- CuAu-ordered GaAs0.5P0.5 [P-4m2, #115]: G0W0 with the Wannier-Mott model (from r2SCAN) (remark: with the binding by the Wannier-Mott model) calculated optical gap E_opt from G_0W_0 plus the Bethe-Salpeter equation 2.03 eV; vs experimental value: GaAs0.5P0.5 (alloy, F-43m): band gap = 2.05 eV
- beta-rubidium oxalate: G0W0 with the Bethe-Salpeter equation (from r2SCAN) calculated optical gap E_opt from G_0W_0 plus the Bethe-Salpeter equation 4.06 eV, energy of the lowest-lying direct excitonic state at the G₀W₀+BSE level 4.06 eV, calculated E_b of the optical-gap exciton 2.77 eV
- trigonal BaMgO2 [P3121, #152]: G0W0 with the Bethe-Salpeter equation (from r2SCAN) (remark: estimated for the indirect exciton, with the direct one at 5.05 eV) calculated optical gap E_opt from G_0W_0 plus the Bethe-Salpeter equation 4.94 eV
- Ba3SiO5 [I4/mcm]: G0W0 with the Bethe-Salpeter equation (from r2SCAN) calculated optical gap E_opt from G_0W_0 plus the Bethe-Salpeter equation 5.08 eV, energy of the lowest-lying direct excitonic state at the G₀W₀+BSE level 5.11 eV, calculated E_b of the optical-gap exciton 0.65 eV
- orthorhombic ordered PbZr0.2Ti0.8O3 [Cmm2, #35]: G0W0 with the Bethe-Salpeter equation (from r2SCAN) calculated optical gap E_opt from G_0W_0 plus the Bethe-Salpeter equation 3.23 eV, calculated E_b of the optical-gap exciton 0.62 eV
- tetragonal ordered Ba0.25Sr0.75TiO3 [I4mm, #107]: G0W0 with the Bethe-Salpeter equation (from r2SCAN) calculated optical gap E_opt from G_0W_0 plus the Bethe-Salpeter equation 3.25 eV, calculated E_b of the optical-gap exciton 0.43 eV; vs experimental value: Ba0.25Sr0.75TiO3 (alloy, Pm-3m): band gap = 3.4 eV (film, UV-vis spectrophotometry)
- tetragonal garnet calcium metagermanate: G0W0 with the Bethe-Salpeter equation (from r2SCAN) (remark: estimated for the indirect exciton, with the direct one at 5.26 eV) calculated optical gap E_opt from G_0W_0 plus the Bethe-Salpeter equation 5.16 eV
- monoclinic Er(OH)Se [P21/m, #11]: G0W0 with the Bethe-Salpeter equation (from r2SCAN) (remark: estimated for the indirect exciton, with the direct one at 4.21 eV; 4f levels left out) calculated optical gap E_opt from G_0W_0 plus the Bethe-Salpeter equation 3.51 eV